First-principles data

Bi2MnTe4 in R-3m by rVV10 -> C33 44.9 GPa, C44 21.6 GPa, C66 19.2 GPa
KCu3S2 in C2/m by DFT-HSE06 -> unit cell dimension a 14.781 angstrom, unit-cell parameter b 3.937 angstrom, lattice constant c 8.270 angstrom, angle β between lattice vectors a and c 113.64 deg; vs experimental value: a = 14.773, b = 3.946, c = 8.182 Å (single crystal, X-ray diffraction, on the paper's own axes)
Cd4As2Br3 in Pa-3 by HSEsol -> mean atomic volume 27.9 Å^3/atom; vs experimental value: volume = 27.95 Å³/atom (150 K, diffraction)
CsCl-type YRh by rev-vdW-DF2 -> ΔHf -0.86 eV/atom; vs experimental value: formation enthalpy = -0.789 eV/atom (298 K, high temperature calorimetry)